First-principles data

## MgZnO2 (P-4m2, No. 115), +2% uniaxial strain along [001]
PBEsol on HSE06 bands + SOC results
electron mobility at 300 K (mean over directions): 216.2 cm²/(V s)
electron mobility at 300 K (along the stress): 214.3 cm²/(V s)
electron mobility at 300 K (across the stress, on average): 217.1 cm²/(V s)

## GeSi2 (P-3m1, No. 164)
PBEsol on HSE06 bands + SOC results
remark: doubtful
electron mobility at 300 K (mean over directions): 1298 cm²/(V s)
electron mobility at 300 K (in the basal plane): 1321 cm²/(V s)
electron mobility at 300 K (along c): 1251 cm²/(V s)
hole mobility at 300 K (mean over directions): 1303 cm²/(V s)
hole mobility at 300 K (in the basal plane): 1465 cm²/(V s)

## YSc2InN4 (I4/mmm, No. 139)
PBEsol on HSE06 bands + SOC results
electron mobility at 300 K (mean over directions): 230.9 cm²/(V s)
electron mobility at 300 K (in the basal plane): 320.5 cm²/(V s)
electron mobility at 300 K (along the stress): 320.5 cm²/(V s)
electron mobility at 300 K (across the stress, on average): 186.1 cm²/(V s)
hole mobility at 300 K (mean over directions): 92.93 cm²/(V s)
hole mobility at 300 K (in the basal plane): 138.4 cm²/(V s)

## GeS2 (P42/nmc, No. 137)
PBEsol on HSE06 bands + SOC results
electron mobility at 300 K (mean over directions): 297.4 cm²/(V s)
electron mobility at 300 K (in the basal plane): 289.1 cm²/(V s)
electron mobility at 300 K (along c): 313.9 cm²/(V s)
hole mobility at 300 K (mean over directions): 10.24 cm²/(V s)
hole mobility at 300 K (in the basal plane): 15.31 cm²/(V s)
hole mobility at 300 K (along c): 0.105 cm²/(V s)

## 4H-SnS2, +3% biaxial strain in the (0001) plane
PBEsol on HSE06 bands + SOC results
electron mobility at 300 K (mean over directions): 72.25 cm²/(V s)
electron mobility at 300 K (in the strained plane, on average): 78.00 cm²/(V s)
electron mobility at 300 K (normal to the strained plane): 60.76 cm²/(V s)
hole mobility at 300 K (mean over directions): 18.70 cm²/(V s)
hole mobility at 300 K (in the strained plane, on average): 4.635 cm²/(V s)
hole mobility at 300 K (normal to the strained plane): 46.84 cm²/(V s)
observed: unstrained SnS2 (P-3m1): electron mobility 50 cm²/(V s) (single crystal)

## GaAlB2N4 (Cm, No. 8)
PBEsol on HSE06 bands + SOC results
electron mobility at 300 K (mean over directions): 59.96 cm²/(V s)
electron mobility at 300 K (in the strained plane, on average): 74.89 cm²/(V s)
electron mobility at 300 K (normal to the strained plane): 30.11 cm²/(V s)
hole mobility at 300 K (mean over directions): 68.23 cm²/(V s)
hole mobility at 300 K (in the strained plane, on average): 85.98 cm²/(V s)
hole mobility at 300 K (normal to the strained plane): 32.73 cm²/(V s)

## YSc2GaN4 (Cmmm, No. 65), -2.4% biaxial strain in the (001) plane
PBEsol on HSE06 bands + SOC results
electron mobility at 300 K (mean over directions): 600.7 cm²/(V s)
electron mobility at 300 K (in the strained plane, on average): 538.4 cm²/(V s)
electron mobility at 300 K (normal to the strained plane): 725.2 cm²/(V s)
hole mobility at 300 K (mean over directions): 340.8 cm²/(V s)
hole mobility at 300 K (in the strained plane, on average): 401.4 cm²/(V s)
hole mobility at 300 K (normal to the strained plane): 219.5 cm²/(V s)

## AlSb, +2% biaxial strain in the (111) plane
PBEsol on HSE06 bands + SOC results
electron mobility at 300 K (mean over directions): 1200 cm²/(V s)
electron mobility at 300 K (in the strained plane, on average): 1699 cm²/(V s)
electron mobility at 300 K (normal to the strained plane): 202.1 cm²/(V s)
hole mobility at 300 K (mean over directions): 938.7 cm²/(V s)
hole mobility at 300 K (in the strained plane, on average): 500.4 cm²/(V s)
hole mobility at 300 K (normal to the strained plane): 1815 cm²/(V s)
observed: AlSb (F-43m): hole mobility 450 cm²/(V s) (8.9e+14 carriers per cm³, 295 K, Hall mobility, room-temperature Hall measurement); unstrained AlSb (F-43m): electron mobility 200 cm²/(V s) (298 K)